DFT results

Within Boltzmann equation in the hybrid HSE06, PtFe3BaSb12 [R-3] (temperature: 300, grain: 50) is found to have a mean lattice thermal conductivity at 300 K by the Boltzmann equation in HSE06 of 8.26 W/(m K), a lattice thermal conductivity in its worst direction at 300 K by the Boltzmann equation in HSE06 of 8.21 W/(m K), a ratio of the best direction's lattice thermal conductivity to the worst's at 300 K by the Boltzmann equation in HSE06 of 1.02, a mean width of the phonons, as a share of their frequency, at 300 K by the Boltzmann equation in HSE06 of 0.46 %, a share of the lattice thermal conductivity that is tunnelling between modes at 300 K by the Boltzmann equation in HSE06 of 1.75 % and a mean lattice thermal conductivity in HSE06 at 300 K in grains of 50 nm of 3.2 W/(m K).

Within Boltzmann equation in the hybrid HSE06, NaAgZn4Sc2O8 [R-3m] (temperature: 300) is found to have a mean lattice thermal conductivity at 300 K by the Boltzmann equation in HSE06 of 13.15 W/(m K), a lattice thermal conductivity in its worst direction at 300 K by the Boltzmann equation in HSE06 of 5.23 W/(m K), a ratio of the best direction's lattice thermal conductivity to the worst's at 300 K by the Boltzmann equation in HSE06 of 3.28, a mean width of the phonons, as a share of their frequency, at 300 K by the Boltzmann equation in HSE06 of 1.53 % and a share of the lattice thermal conductivity that is tunnelling between modes at 300 K by the Boltzmann equation in HSE06 of 2.09 %.

Within Boltzmann equation in the hybrid HSE06, Al4Si3O12 [I-42d] (temperature: 300) is found to have a mean lattice thermal conductivity at 300 K by the Boltzmann equation in HSE06 of 19.91 W/(m K), a lattice thermal conductivity in its worst direction at 300 K by the Boltzmann equation in HSE06 of 15.53 W/(m K), a ratio of the best direction's lattice thermal conductivity to the worst's at 300 K by the Boltzmann equation in HSE06 of 1.42, a mean width of the phonons, as a share of their frequency, at 300 K by the Boltzmann equation in HSE06 of 0.68 % and a share of the lattice thermal conductivity that is tunnelling between modes at 300 K by the Boltzmann equation in HSE06 of 5.02 %.

BaNb2O6 [Pbcn] (temperature: 300) was studied in Boltzmann equation in the hybrid HSE06, where its mean lattice thermal conductivity at 300 K by the Boltzmann equation in HSE06 equals 1.93 W/(m K), its lattice thermal conductivity in its worst direction at 300 K by the Boltzmann equation in HSE06 equals 1.34 W/(m K), its ratio of the best direction's lattice thermal conductivity to the worst's at 300 K by the Boltzmann equation in HSE06 equals 2.19, its mean width of the phonons, as a share of their frequency, in HSE06 at 300 K equals 3.1 % and its share of the lattice thermal conductivity that is tunnelling between modes at 300 K by the Boltzmann equation in HSE06 equals 25.25 %.

When HfSiO4 (I41/amd) is measured, the thermal conductivity is 13.3 W/(m K) (polycrystal, 97.6% dense, 303 K, laser flash and hot disk). Within Boltzmann equation in the hybrid HSE06, zircon-type HfSiO4 (temperature: 300, grain: 20) is found to have a mean lattice thermal conductivity at 300 K by the Boltzmann equation in HSE06 of 19.95 W/(m K), a lattice thermal conductivity in its worst direction at 300 K by the Boltzmann equation in HSE06 of 18.81 W/(m K), a ratio of the best direction's lattice thermal conductivity to the worst's at 300 K by the Boltzmann equation in HSE06 of 1.18, a mean width of the phonons, as a share of their frequency, at 300 K by the Boltzmann equation in HSE06 of 1.00 % and a mean lattice thermal conductivity in HSE06 at 300 K in grains of 20 nm of 6 W/(m K).

TmCaNaS3 [Imm2] (temperature: 300) was studied in Boltzmann equation in the hybrid HSE06, where its mean lattice thermal conductivity at 300 K by the Boltzmann equation in HSE06 equals 5.26 W/(m K), its lattice thermal conductivity in its worst direction at 300 K by the Boltzmann equation in HSE06 equals 3.21 W/(m K), its ratio of the best direction's lattice thermal conductivity to the worst's at 300 K by the Boltzmann equation in HSE06 equals 2.18, its mean width of the phonons, as a share of their frequency, at 300 K by the Boltzmann equation in HSE06 equals 2.01 % and its share of the lattice thermal conductivity that is tunnelling between modes at 300 K by the Boltzmann equation in HSE06 equals 3.14 %.

Within Boltzmann equation in the hybrid HSE06+D3, MoB2S4 [R3m] (temperature: 300) is found to have a mean lattice thermal conductivity at 300 K by the Boltzmann equation in HSE06 of 107.99 W/(m K), a mean width of the phonons, as a share of their frequency, at 300 K by the Boltzmann equation in HSE06 of 0.20 % and a share of the lattice thermal conductivity that is tunnelling between modes at 300 K by the Boltzmann equation in HSE06 of 0.00 %.

Within Boltzmann equation in the hybrid HSE06, Al4GaP5 [Cmc21] (temperature: 300, grain: 20) is found to have a mean lattice thermal conductivity at 300 K by the Boltzmann equation in HSE06 of 40.72 W/(m K), a share of the lattice thermal conductivity that is tunnelling between modes at 300 K by the Boltzmann equation in HSE06 of 0.59 % and a mean lattice thermal conductivity in HSE06 at 300 K in grains of 20 nm of 6.7 W/(m K).